{"compound": "tetragonal SrRu2SiP", "space_group": "I4mm, No. 107", "method": "revTPSS", "average volume per atom [A^3/atom]": 17}
{"compound": "orthorhombic vanadium molybdenum oxide V2MoO8", "space_group": "Cmm2, No. 35", "system": "-1% uniaxial strain parallel to [001]", "method": "GGA-PBEsol", "frequency of the lowest Γ-point optical mode (negative values denote imaginary frequencies) [cm⁻¹]": -125.9}
{"compound": "monoclinic strontium scandium oxide Sr2Sc2O5", "space_group": "C2/m, No. 12", "method": "r²SCAN", "mean Sc-site bond distance (CN = 6) [angstrom]": 2.167}
{"compound": "trigonal lead mercury sulfide PbHgS2", "space_group": "P3m1, No. 156", "method": "GGA-PBEsol", "calculated band-gap energy [eV]": 0.5}
{"compound": "triclinic Ag2HgBr2I2", "space_group": "P1, No. 1", "method": "GFN1-xTB (tight binding)", "average volume per atom [A^3/atom]": 35}
{"compound": "cubic AlTe (aluminum monotelluride)", "space_group": "Fm-3m, No. 225", "method": "SCAN", "near-Fermi-level density of states (DOS, window half-width ≈ 0.2 eV) [states/eV per atom]": 0.419, "mean magnitude of the group velocity on the Fermi surface [10⁵ m/s]": 10.41}
{"compound": "TiCr2", "space_group": "Fd-3m", "system": "+3% biaxial strain in the (001) plane", "method": "OFR2", "average volume per atom [A^3/atom]": 13, "expt.": "unstrained TiCr2 (P63/mmc): volume 14.05 Å³/atom (diffraction)"}
{"compound": "MgZn3O4", "space_group": "Cmmm", "method": "r²SCAN", "mean phonon thermal conductivity κ_ph at a temperature of 300 K [W/(m K)]": 9.942, "Tr(κ_L)/3 at room temperature with zero isotopic mass variance [W/(m K)]": 10.06}
{"compound": "hexagonal Mo-Rh compound MoRh", "space_group": "P-6m2, No. 187", "method": "WC", "near-Fermi-level density of states (DOS, window half-width ≈ 0.2 eV) [states/eV per atom]": 0.950, "mean magnitude of the group velocity on the Fermi surface [10⁵ m/s]": 4.812}
{"compound": "Ag2MgI4", "space_group": "P-42m", "method": "GGA-PBEsol", "elastic tensor component C13 [GPa]": 14.36, "elastic tensor component C33 [GPa]": 19.19, "elastic tensor component C44 [GPa]": 9.71, "VRH Poisson's ratio": 0.337, "aggregate compressional wave velocity V_P [km s⁻¹]": 2.193, "polycrystalline transverse sound velocity [km s⁻¹]": 1.088}
{"compound": "monoclinic SnSi4O9", "space_group": "C2, No. 5", "method": "r²SCAN", "mean Sn-site bond distance (CN = 7) [angstrom]": 2.591}
{"compound": "tetragonal zircon BVO", "space_group": "I41/amd, No. 141", "method": "HSE", "a-axis lattice constant [angstrom]": 7.311, "unit-cell parameter c [angstrom]": 6.419, "density ρ [g/cm³]": 6.270, "average nearest-neighbor distance ⟨d_NN⟩ [angstrom]": 1.820, "expt.": "a = 7.305, c = 6.463 Å (300 K, synchrotron powder XRD), density 6.25 g/cm³ (dreyerite, X-ray)"}